Simulation summary

Calculations on Co7 Mg1 Si16 in Fm-3m, no. 225 with r2SCAN yield a bulk modulus B0 of 168 GPa.
Calculations on the (010) surface of Cd3 Hg1 O4 in Pmn2_1, no. 31 with r2SCAN yield a surface energy γ of 0.74 J m-2.
Calculations on Cd1 S5 Zn4 in R3m, no. 160 with r2SCAN yield a ΔHf of -0.93 eV atom⁻¹.
Calculations on O1 Sc3 Zr1 in Cm, no. 8 with r²SCAN+rVV10 yield a cell volume per atom of 19.0 Å³/atom.
Calculations on As1 Na1 S2 in R-3, no. 148 with r2SCAN yield a calculated energy gap of 2.62 eV. Experimentally, As1 Na1 S2 (P21/c) has a band gap of 2.23 eV.
With r2SCAN, we obtain for the (01-1) surface of Ge5 Li4 O12 in P-1, no. 2 a surface energy γ of 1.15 J m-2.
With HSE06+D3, we obtain for As2 Cu1 Sb1 in I-42d, no. 122 a magnetization M of 0.00 μB per atom.
With r²SCAN+rVV10, we obtain for the (110) surface of simple cubic BaBiO3 an electron work function of 4.64 eV.